How well do first-principles methods describe C8H6BrCl3O (P-1)?

Volume
- calculated, r2SCAN+rVV10: 12.85 Å³/atom
- experiment: 13.93 Å³/atom (293 K, diffraction)